DFT results

- CuHgF₅ [C2/c, No. 15]: r²SCAN+U maximum local magnetic moment 1.16 μB, magnetisation μ0M 0.00 T, FM stabilisation energy against the most favourable competing order -100 meV per magnetic atom
- La₂Si₂As₂P₃H [P2₁, No. 4]: r²SCAN lattice thermal conductivity along the a axis at 300 K from the Boltzmann transport equation with r2SCAN 4.16 W/m·K, lattice contribution to the thermal conductivity along b at 300 K (Boltzmann transport, r2SCAN meta-GGA) 6.38 W/m·K, κL,c(300 K) from DFT (r2SCAN) + phonon BTE 2.61 W/m·K, κ-weighted median phonon MFP (r2SCAN, BTE, 300 K) 42.2 nm, r2SCAN-BTE orientationally averaged lattice thermal conductivity at 300 K in the isotopically pure limit 4.40 W/m·K, four-phonon contribution to the total scattering rate of heat-carrying phonons at 300 K (BTE, r2SCAN) 4.2 %
- LaAlF₆ [R-3m, No. 166]: r²SCAN high-frequency dielectric constant ε∞ (r2SCAN) 2.49
- γ-Ca2SiO4 [Pnma], temperature: 600: Boltzmann equation in r²SCAN orientationally averaged κ_lat at 600 K from r2SCAN 3.8 W/m·K, smallest principal value of the lattice thermal conductivity tensor at 600 K from the Boltzmann transport equation with r²SCAN 2.83 W/m·K, max-to-min anisotropy ratio of the phonon thermal conductivity at 600 K from r²SCAN BTE calculations 1.63, mean ratio of phonon line width to phonon frequency at 600 K (DFT-BTE, r2SCAN) 3.20 %, ratio of coherence conductivity κc to total lattice thermal conductivity κL at 600 K (BTE with the r2SCAN functional) 16.00 %
- LaTiSbO₆ [P312, No. 149], temperature: 300: Boltzmann equation in PET-MAD, on a structure that the potential relaxed and DFT didn't off-diagonal fraction κOD/κL at 300 K (phonon Boltzmann transport, MLFF) 4.64 %, relative contribution of four-phonon processes to the scattering of heat-carrying modes at 300 K, from the Boltzmann transport equation with a machine-learned potential 5.1 %, phonon mean free path at 50% cumulative lattice thermal conductivity at 300 K (BTE, machine-learning potential) 23.8 nm, lattice thermal conductivity along the a axis at 300 K from the Boltzmann transport equation with a machine learning interatomic potential 5.78 W/m·K, BTE-calculated LTC along the b axis at 300 K using a machine-learning force field (MLFF) 5.78 W/m·K, lattice thermal conductivity along [001] at 300 K obtained by solving the BTE with MLIP force constants 4.81 W/m·K
- K3(O2)I [P4/mmm]: HSE06 calculated bandgap energy 2.8 eV
- OsAlP (100) [Aea2, No. 41]: r²SCAN+rVV10 (remark: may be polar) surface energy γ 2.2 J m-2
- SnGe₃Te₄ [R3m, No. 160]: r²SCAN+rVV10 net magnetic moment μ 0.0 Bohr magnetons per atom
- NaZnSnSb [P21]: r²SCAN density ρ 5.13 g/cm^3, E_coh per atom 2.33 eV per atom
- MgMnTi3O8 [Pmn21]: r²SCAN+U net magnetic moment μ 0.0 Bohr magnetons per atom
- YCuZn₂Te₄ [R3m, No. 160]: HSE06 with spin-orbit coupling where it matters, at 300 K n-type DOS effective mass md* at the HSE06 level 1.37 m_e
- Ca6FeN5 [C2]: r²SCAN formation energy -0.8 eV per atom
- SrGe2O5 [Pbam], wavelength: 266, thickness: 1000, diameter: 30, bias: 2, gap: HSE06, bands: semilocal: a photodiode's simulation (drift-diffusion, with HSE06's gap and AMSET on r²SCAN's bands) photodiode 3 dB bandwidth 10.20 GHz, photodiode quantum efficiency (QE) at 266 nm 94 %, product of 3 dB bandwidth and QE 9.56 GHz, saturation photocurrent density 2001.2 A/cm²
- ScVCrSn [F-43m]: r²SCAN volume 18 Å³/atom
- SiC [P4₂/mnm, No. 136]: r²SCAN volume 11 Å³/atom [measured: SiC (R3m): volume = 10.35 Å³/atom (diffraction)]
- Hf₃Be₄C₅ [R-3m, No. 166]: r²SCAN with the coupling to phonons electronic heat capacity coefficient γel (r2SCAN functional) 2.71 mJ/(mol K²)
- ZrI₂ [P6₃/mmc, No. 194], temperature: 600, bands: hse06, carriers: holes, doping: 19: r²SCAN's bands fitted to HSE06's (with spin-orbit coupling) E_CBM − E_VBM of the bands used (HSE06+SOC) 0.68 eV
- HfZr₃Tl₂C₂ [P3m1, No. 156]: r²SCAN density ρ 10.01 g/cm^3, E_hull (compound itself excluded from the hull) 0 meV per atom, E_coh per atom 6.10 eV per atom, total DOS at the Fermi energy 0.25 per eV per atom
- Ta₂Nb₄PtAl (121) [Pmmm, No. 47]: r²SCAN surface energy γ 2.4 J m-2
- Cu₃Nb₂O₈ [P-1, No. 2]: Boltzmann equation in the hybrid HSE06 (remark: without scattering by spins) max/min LTC anisotropy at 300 K (DFT-HSE06 + BTE) 2.79, LTC in the most thermally resistive direction at 300 K from the phonon Boltzmann equation at the HSE06 level 3.19 W/m·K, orientationally averaged κph at T = 300 K from the BTE with HSE06 force constants 6.54 W/m·K, average lattice thermal conductivity at 300 K for a grain size of 50 nm (HSE06) 4 W/m·K [measured: thermal conductivity = 6.1 W/(m K) (polycrystal, 95% dense, 295 K, xenon flash)]
- CuCo₂O₄ [I4₁/amd, No. 141]: r²SCAN volume 9 Å³/atom
- RbRu(CN)₃ (100) [Fm-3m, No. 225]: r²SCAN+rVV10 VBM depth below vacuum 5.2 eV
- Sr₂HfO₄ (011) [Pbam, No. 55]: r²SCAN surface energy γ 1.0 J m-2
- LiGe [I4₁/amd, No. 141]: r²SCAN, from the optical spectrum conduction-electron plasma energy 6.75 eV